Simulation summary

| Formula | Space group | Case | Functional | Remark | Volume [Å³/atom] | expt. |
|---|---|---|---|---|---|---|
| AgCl6Ta | R-3 | at 1 GPa | LAK | - | 24.4 | - |
| BiSSbTe2 | P2/m | - | r2SCAN+D3(BJ) | - | 30.9 | - |
| AuLaTe2 | C2/m | - | r²SCAN | - | 35.0 | - |
| chalcopyrite CuTe2Tl | - | -1.5% biaxial strain in the (001) plane | r2SCAN+SOC | - | 30.9 | - |
| Ga2SeTe | P-6m2 | -1.2% uniaxial strain along [11-20] | HSE06+D3 | - | 27.6 | - |
| Ga2LaSc | P4/mmm | -1% uniaxial strain along [001] | r²SCAN | - | 22.4 | - |
| F6InNaSn | P312 | +0.5% biaxial strain in the (0001) plane | HSE06 | - | 19.1 | - |
| rutile tin dioxide | P4_2/mnm | -2% biaxial strain in the (110) plane | PBEsol | - | 11.8 | unstrained SnO2 (P42/mnm): volume = 11.91 Å³/atom (diffraction) |
| Se4TiZr | P2/m | - | r2SCAN+D3(BJ) | - | 23.7 | volume = 23.13 Å³/atom (diffraction) |
| MgPb2S2SnTe2 | P2/m | - | TM | - | 27.5 | - |
| Cd2SSe2Sn | P3m1 | - | MACE-MPA-0 (machine-learned potential) | - | 31.1 | - |
| HfPtZn2 | Fm-3m | - | MACE-MPA-0 (machine-learned potential) | - | 15.9 | - |
| Al3InN3Sb | Pm | - | r2SCAN+SOC | - | 16.1 | - |
| Cd2V2O7 (cadmium pyrovanadate) | C2/m | - | r²SCAN | - | 14.2 | Cd2V2O7 (P-1): volume = 12.79 Å³/atom (296 K, diffraction) |
| FeGeRuTi | F-43m | +3% uniaxial strain along [001] | WC | - | 12.9 | - |
| BeCd2Se4Zn | R3m | - | PET-OMAD-S (machine-learned potential) | - | 23.7 | - |
| Cd2Mg2S5Zn | Imm2 | - | PET-OMAD-S+D3(BJ) (machine-learned potential) | - | 22.0 | - |
| AuO2Sr | C2/m | - | PBEsol+D3 | - | 15.4 | - |
| GeAs (germanium arsenide) | I4mm | - | r²SCAN | - | 20.3 | - |
| Co4NiPtGa6 | I4/mmm | - | HSE06 | - | 12.1 | - |
| SrCa3SiGeO8 | C2 | - | rigid-ion Morse (force field) | - | 14.4 | - |
| Ca4CdCuO6 | C2/m | - | WC | doubtful | 13.1 | - |
| stannite-type Cu2MgS4Sn | - | - | MACE-MPA-0 (machine-learned potential) | - | 21.1 | - |
| B2 PdSc | - | - | PET-OMAD-S (machine-learned potential) | - | 17.4 | volume = 17.69 Å³/atom (diffraction) |